DFT results

Compound, Space group, Theory, Cell volume per atom [A^3/atom], lab value
Ca₄EuO₅, "P4/nmm, tetragonal", r²SCAN, 14.3, -
Bi2Se3, P-3m1, HSE06+D3, 27.9, Bi2Se3 (R-3m): volume 28.38 Å³/atom (diffraction)
gamma-TiCu, P4/nmm, GGA-PBE, 14.4, volume 14.22 Å³/atom (diffraction)
MnBr₂, "P2/m, monoclinic", r2SCAN+rVV10, 25.6, -